- BiSc2 (I4/mmm, No. 139): r2SCAN mean atomic volume 24.9 Å^3/atom
- Ni3Mg5Sb (P2, No. 3), spin-paired calculation: r2SCAN density 4.61 g/cm^3, energy of cohesion 2.98 eV atom⁻¹, D(EF) 0.381 per eV per atom
- Ni4Nb2O9 (Pbcn): a Pourbaix diagram (r2SCAN+U, with tabulated energies of ions and oxides) highest atomic fraction in aqueous or gaseous species (excluding O and H atoms) at pH 14 over the potential range 0.6 to 1.5 V 100 %, volume ratio of oxygen-containing solid products to the parent phase at its least stable potential between 0.6 and 1.5 V at pH 14 0.8, max. ΔG_pbx (pH 14, 0.6 to 1.5 V) 0.13 eV atom⁻¹
- rubidium dititanate (C2/m, No. 12): r2SCAN density 3.85 g/cm^3, energy relative to competing phases -19 meV/atom, energy of cohesion 5.69 eV atom⁻¹
- RuInSr2O6 (P4_2/n, No. 86): r2SCAN calculated electronic band gap 1.37 eV
- ReVLa2O6 (P2_1/c, No. 14): r2SCAN E(lowest non-FM order) − E(FM) -260 meV per magnetic atom
- Bi3Sb (R3m): r2SCAN+rVV10 density 9.06 g/cm^3, energy relative to competing phases 9 meV/atom, energy of cohesion 2.61 eV atom⁻¹, D(EF) 0.06 per eV per atom
- Ag2TiBr6 (R-3): r2SCAN+rVV10 mean atomic volume 26.8 Å^3/atom
- PtSr2H2 (I4/mmm, No. 139): r2SCAN+rVV10 E_form -0.65 eV atom⁻¹
- MnP-type RhSb, spin-paired calculation: r2SCAN bulk modulus 147 GPa
- TaMn2LaO6 (P4_2/n, No. 86): r2SCAN magnetic moment per atom 0.00 μB/atom
- OsSbTe (P2_1/c, No. 14), start: r²SCAN: GW (G₀W₀@r2SCAN) calculated electronic band gap 1.33 eV
- FeCoF6 (P2/m, No. 10): r2SCAN+U fit to orders magnon bandwidth W from a fit to the energies of magnetic configurations 108 meV, Curie–Weiss temperature ΘCW from exchange parameters fitted to magnetic orderings -834 K, magnon speed from a fit to the energies of magnetic configurations 30.6 km/s, Néel temperature in the mean-field approximation from a fit to the energies of magnetic configurations 798 K
- ScMo2Fe6Ga4 (Immm): r2SCAN E_form -0.13 eV atom⁻¹
- Sc2CBr2 (P-3m1, No. 164): r2SCAN+rVV10 E_form -1.53 eV atom⁻¹
- PtRb2I4 (P4/mmm, No. 123): HSE06 magnetic moment per atom 0.00 μB/atom
- VAgP2Se6 (C2, No. 5): r2SCAN+rVV10 E_form -0.38 eV atom⁻¹
- Pa2SrO6 (Immm, No. 71): an optimally tuned hybrid (PBE-based, with a spin-orbit correction) calculated optimally tuned hybrid-functional separation between the lowest direct gap and the fundamental gap 0.06 eV
- BiIn5Np2 (Pbam, No. 55): r2SCAN largest atom-resolved magnetic moment 3.85 μ_B, saturation magnetic polarisation Js 0.00 T, spin polarization ratio at the Fermi energy (absolute value) 0.0 %, E(lowest non-FM order) − E(FM) -226 meV per magnetic atom
- RbTe (P-62m, No. 189): r2SCAN+rVV10 density 3.79 g/cm^3, energy relative to competing phases 31 meV/atom, energy of cohesion 2.67 eV atom⁻¹
- HfRb2O3 (C2/m, No. 12): r2SCAN E_form -2.59 eV atom⁻¹
- SnCdRuLi2 (R3m, No. 160): r2SCAN+rVV10 density 6.90 g/cm^3, energy relative to competing phases 141 meV/atom, energy of cohesion 3.10 eV atom⁻¹, D(EF) 0.38 per eV per atom
- ThOCN2 (P2_1/m, No. 11): HSE06 calculated electronic band gap 4.34 eV
- ThAl (Cmcm): r2SCAN density 7.96 g/cm^3, energy relative to competing phases 17 meV/atom, energy of cohesion 5.13 eV atom⁻¹, D(EF) 0.83 per eV per atom; vs measured: density 8.111 g/cm³ (X-ray density)